Calculations on wurtzite AlN [P63mc] (+0.8% biaxial strain in the (11-20) plane) with MEAM (force field) yield a strain-induced change in total energy of 1.296 meV/atom and a mean in-plane normal stress in the tension-positive convention of 2.529 GPa. Calculations on Be2BVO6 [R3] with PET-OMat-S (machine-learned potential) (remark: without LO-TO splitting) yield a top zone-centre optical mode of 1157 1/cm. With PBEsol, we obtain for rhombohedral Mg2AsI [R3m] (uniaxial [11-20] strain of -3%) a unit-cell edge length a of 4.442 Å, a unit-cell edge length c of 22.24 Å, a density of 3.365 g cm⁻³, a mean nearest-neighbour (NN) spacing of 2.600 Å, a shortest I–neighbor distance in the first coordination shell of 2.928 Å and a longest I bond length in the first coordination shell of 3.312 Å. Calculations on tetragonal GaTlSb2 [P-4m2] with r2SCAN yield a volume per atom of 32.9 Å^3/atom. Calculations on monoclinic NiCoGeSi [Pm] (uniaxial [001] strain of -1%) with PBE yield a N(E) within ~0.2 eV of EF of 0.358 states/eV per atom, a strain-induced change in total energy of 0.655 meV/atom and a uniaxial stress (tension positive) of -1.158 GPa. With PW91, we obtain for hexagonal ordered Ta0.2Nb0.8N [P-6m2] ((0001) biaxial strain, ε = +1.5%) a N(E) within ~0.2 eV of EF of 0.115 states/eV per atom. With WC, we obtain for Mn2NiCo [C2/m] (at 7.5 GPa) a N(E) within ~0.2 eV of EF of 1.534 states/eV per atom and an average Fermi velocity of 2.591 10⁵ m/s. With MACE-MPA-0 (machine-learned potential), we obtain for tetragonal WHfO5 [I4mm] a volume per atom of 20.0 Å^3/atom. Calculations on monoclinic Zn3GeO4 [Cm] with PET-OMat-S (machine-learned potential) yield a volume per atom of 13.5 Å^3/atom. With PBEsol, we obtain for HfFe6Ge6 [P6/mmm] (spins alternating (0001) planes) a magnetization M of 0.00 μ_B/atom. In the lab, Ti (P6/mmm) shows a bulk modulus of 107 GPa (equation of state from high pressure-temperature diffraction). With PBEsol, we obtain for hexagonal titanium [P6/mmm] a bulk modulus of 120 GPa. With PBE+D3(BJ), we obtain for tetragonal SnZnO2 [P4mm] (remark: doubtful) a me* of 0.32 m_0. Calculations on orthorhombic PbHg2Se2Te [Immm] with PBE yield a N(E) within ~0.2 eV of EF of 0.316 states/eV per atom. Calculations on rhombohedral Au6YLu [R-3m] with MACE-MPA-0 (machine-learned potential) yield a frequency of the lowest Γ-point optical mode (negative values denote imaginary frequencies) of 27.85 1/cm. Calculations on a sheet of WPI (+3% biaxial strain in its plane) with PBE yield a frequency of the lowest Γ-point optical mode (negative values denote imaginary frequencies) of 72.36 1/cm. Calculations on cubic TaBe2 [Fd-3m] with PW91 yield a N(E) within ~0.2 eV of EF of 0.644 states/eV per atom.